First-principles data

| Compound | Symmetry | Case | Functional | Remark | Formation energy [eV per atom] | expt. |
|---|---|---|---|---|---|---|
| Ta6ZrC7 | Immm, No. 71 | - | PET-OMAD-S (machine-learned potential) | - | -0.74 | - |
| Ti4Al2CN | P-3m1 | - | DFT-PBEsol | - | -1.03 | - |
| Cd5MgS2Se4 | P3m1, No. 156 | - | PET-OMat-S (machine-learned potential) | - | -0.73 | - |
| Co4Ta4Si7 | I4/mmm | - | DFT-PBE | - | -0.63 | - |
| BiSb3S6 | - | sheet | revPBE | doubtful: it includes the strain energy of another functional's geometry | -0.19 | - |
| ferroelectric orthorhombic HfO2 | - | - | DFT-PBE | doubtful: it includes the strain energy of another functional's geometry | -3.50 | HfO2 (phase not stated): formation enthalpy -1120 kJ/mol (298 K) |
| ilmenite-type ZnSiO3 | - | - | DFT-PBEsol | - | -2.22 | ZnSiO3 (phase not stated): formation enthalpy -294.6 kcal/mol, or -2.555 eV/atom (298 K) |
| MgHgS2 | R3m, No. 160 | - | DFT-PBE | doubtful: it includes the strain energy of another functional's geometry | -0.78 | - |
| paraelectric LiNbO3 | R-3c, No. 167 | - | WC | - | -2.68 | LiNbO3 (R3c): formation enthalpy -1338 kJ/mol |
| TaSi | Pnma, No. 62 | - | DFT-r2SCAN | - | -0.42 | - |
| TiV2Si6 | C222, No. 21 | - | PET-OMAD-S (machine-learned potential) | - | -0.61 | - |
| Cr2OSCl2 | Pmm2 | - | r2SCAN+rVV10 | - | -1.47 | - |
| W4IrNi | R-3m, No. 166 | - | DFT-PBEsol | - | 0.75 | - |
| Mg3Hg3Se2Te4 | P3m1, No. 156 | - | DFT-PBEsol | - | -0.57 | - |
| CoNiSi2 | P4/mmm | - | PET-OMat-S (machine-learned potential) | - | -0.35 | - |
| Sn2SSe3 | P3m1, No. 156 | - | r2SCAN+D3(BJ) | - | -0.47 | - |
| Ga4Sb3Bi | Pmm2, No. 25 | - | MACE-MPA-0 (machine-learned potential) | - | -0.12 | - |
| rock salt NbC | Fm-3m, No. 225 | - | DFT-PBE | - | -0.59 | formation enthalpy -33.6 kcal/mol (cubic) |
| Sn4S5TeSe2 | Cm, No. 8 | - | DFT-PBEsol | - | -0.36 | - |
| InGaSeTe | P-6m2, No. 187 | - | r2SCAN+D3(BJ) | - | -0.54 | - |
| CaSrHf2O6 | P4/mmm | - | DFT-r2SCAN | - | -3.65 | - |
| SnSb2Te4 | R-3m, No. 166 | - | SCAN | doubtful: it includes the strain energy of another functional's geometry | -0.13 | formation enthalpy -143.6 kJ/mol, or -0.2126 eV/atom (298 K, EMF measurements) |
| HgBe2S3 | P6_3mc, No. 186 | - | RPBE | - | -0.66 | - |
| Ge2Sb2Se2Te3 | Cm, No. 8 | - | PET-MAD-S 1.6 (machine-learned potential) | - | -0.10 | - |
| WZrSe4 | Pmn2_1, No. 31 | - | DFT (LDA) | - | -0.78 | - |
| In4SbAs2P | P-42m, No. 111 | - | PET-OMat-S (machine-learned potential) | - | -0.18 | - |
| CrMoO6 | Pmm2, No. 25 | - | DFT-PBE | - | -1.69 | - |
| MnSb | P6_3/mmc, No. 194 | starting from the orthorhombic Pnma phase | SevenNet-l3i5 (machine-learned potential) | - | -0.04 | formation enthalpy -0.26 eV/atom (298 K, thermochemical tables) |
| Zr4C3N | R-3m, No. 166 | - | SevenNet-l3i5 (machine-learned potential) | - | -1.12 | - |
| TiTe2 | - | sheet | DFT-r2SCAN | doubtful: it includes the strain energy of another functional's geometry | -0.80 | - |
| TaSiCSn | Pmn21 | - | DFT-r2SCAN | doubtful: it includes the strain energy of another functional's geometry | 0.28 | - |
| PbSnS2 | P-1, No. 2 | - | DFT (LDA) | - | -0.56 | - |